Simulation summary

formula; symmetry; system; theory; remark; result; experiment
ScMnB2; P63/mmc; -; GGA-PBE; -; largest atomic spin magnetic moment 0.540 μ_B; -
Li2AuCuCd4; R3m; -; PET-OMAD-S (machine-learned potential); -; bulk modulus 64 GPa; -
Ba3Ti2SnO9; Amm2, no. 38; -; rigid-ion Morse (force field); "doubtful; without LO-TO splitting"; top zone-centre optical mode 696 cm⁻¹; -
In2Cu; Fm-3m; at 20 GPa, started as Fm-3m; GGA-PBEsol; -; "DOS within ~0.2 eV of EF 0.262 states/eV per atom; avg. Fermi velocity vF 13.43 10⁵ m/s"; -
alpha-GeTe; -; -1.5% biaxial strain in the (0001) plane; WC; -; lowest Γ-point phonon frequency excluding acoustic modes (imaginary reported as negative) 85.29 cm⁻¹; -
SnGeSi2O8; Imm2, no. 44; -; mBJ; -; calculated energy gap 4.25 eV; -
PdCuAuSn; Pmm2, no. 25; -1.2% biaxial strain in the (100) plane; GGA-PBEsol; -; mean atomic volume 15.9 A^3/atom; -
HfWO5; Pm, no. 6; -; PET-OMat-S (machine-learned potential); -; lowest Γ-point phonon frequency excluding acoustic modes (imaginary reported as negative) 28.95 cm⁻¹; -
InGa4AlSb6; P3m1, no. 156; -; SevenNet-l3i5 (machine-learned potential); -; "C44 13.83 GPa; Poisson's ratio (Voigt–Reuss–Hill average) 0.289; theoretical Vickers hardness (Hv, empirical model) 2.462 GPa; polycrystalline longitudinal sound velocity 3.275 km s⁻¹; aggregate shear-wave velocity VS 1.784 km s⁻¹; θD from elastic constants 188.4 K"; -
Ga2CS; R3m, no. 160; -; MACE-MPA-0 (machine-learned potential); -; lowest Γ-point phonon frequency excluding acoustic modes (imaginary reported as negative) 80.75 cm⁻¹; -
Mg3P2; P-3m1, no. 164; -; PBE+D3; -; mean atomic volume 19.0 A^3/atom; Mg3P2 (Pn-3m): volume = 20.75 Å³/atom (diffraction)
ScCu; Pm-3m, no. 221; on the lattice of YCu; r²SCAN; -; "DOS within ~0.2 eV of EF 0.740 states/eV per atom; avg. Fermi velocity vF 4.965 10⁵ m/s"; -